First-principles data

intermetallic K2Na12Li [P4_2/mnm] / DFT-r2SCAN / volume: 41.0 Å³ per atom
GeSi [P-3m1] / DFT-r2SCAN / volume: 21.4 Å³ per atom
Sc4P3 (scandium phosphide) [R-3m] / DFT-r2SCAN / volume: 20.3 Å³ per atom
intermetallic Ba2Zr2Al7Bi [P-3m1] / DFT-PBEsol / volume: 25.5 Å³ per atom
baddeleyite-type TiO2 / DFT-r2SCAN / volume: 9.7 Å³ per atom [lab value: volume = 8.68 Å³/atom (diffraction)]
Ba2P (barium phosphide) [Fm-3m] / r2SCAN+rVV10 / volume: 37.2 Å³ per atom
BaTaF6 [R-3] / DFT-r2SCAN / volume: 14.8 Å³ per atom
KSc4Zr4Nb2C9F2 [R3m] / r2SCAN+rVV10 / volume: 12.9 Å³ per atom
PdTi5Te10 [Cm] / DFT-r2SCAN / volume: 27.3 Å³ per atom
K2S (potassium sulfide) [P-6] / r2SCAN+rVV10 / volume: 30.9 Å³ per atom [lab value: K2S (Fm-3m): volume = 33.65 Å³/atom (diffraction)]
CdBe3Se4 (cadmium beryllium selenide) [I-42m] / r2SCAN+rVV10 / volume: 19.6 Å³ per atom
InSn2(PO4)2F5 [P2_1/c] / DFT-r2SCAN / volume: 14.6 Å³ per atom
SrHfN2 (strontium hafnium nitride) [P4/nmm] / r2SCANh / volume: 16.6 Å³ per atom
Ni2Al5Se2 (nickel aluminum selenide) [R-3m] / DFT-r2SCAN / volume: 18.5 Å³ per atom
La5LuSi12N22 [P4nc] / DFT-HSE06 / volume: 12.4 Å³ per atom
Ba2ZnAlF9 (barium zinc aluminum fluoride) [Pnma] / DFT-r2SCAN / volume: 13.9 Å³ per atom
Y2CdGa3Ge (yttrium cadmium gallium germanide) [P-3m1] / DFT-r2SCAN / volume: 21.6 Å³ per atom
W5As4 (tungsten arsenide) [I4/m] / DFT-PBEsol / volume: 16.6 Å³ per atom
Ac4SiP2Se [P4/mmm] / r2SCAN+rVV10 / volume: 31.8 Å³ per atom
PrCu16Zn7AlGe7S32 [Cm] / B3LYP / volume: 20.2 Å³ per atom
ZnGeF6 [R-3] / DFT-r2SCAN / volume: 11.8 Å³ per atom
intermetallic Ti2Ir2PtZn [Cmmm] / DFT-r2SCAN / volume: 14.7 Å³ per atom
CuHf3S6 (copper hafnium sulfide) [P31m] / DFT-r2SCAN / volume: 20.7 Å³ per atom
Be2GeSiAs4 [Cc] / r2SCAN+rVV10 / volume: 19.2 Å³ per atom
intermetallic ScGa2 [Imma] / DFT-r2SCAN / volume: 17.7 Å³ per atom [lab value: volume = 18.06 Å³/atom (diffraction)]
Na2SrTh2N4 (sodium strontium thorium nitride) [R-3m] / r2SCAN+rVV10 / volume: 16.8 Å³ per atom
La4O (lanthanum oxide) [P6_3mc], treated as non-magnetic / DFT-r2SCAN / volume: 29.3 Å³ per atom
Li3BaCaPN4 [P2_1] / PBE0 / volume: 13.1 Å³ per atom
GdGa18B5N24 [P1] / DFT-r2SCAN / volume: 10.8 Å³ per atom
Ba2AgC12Bi2 [Pmma] / r2SCAN+rVV10 / volume: 18.2 Å³ per atom
HfTi2O6 (hafnium titanium oxide) [C2/m] / r2SCAN+rVV10 / volume: 12.2 Å³ per atom
layered LiCrO2 [R-3m] / DFT-r2SCAN / volume: 8.7 Å³ per atom [lab value: volume = 8.76 Å³/atom (diffraction)]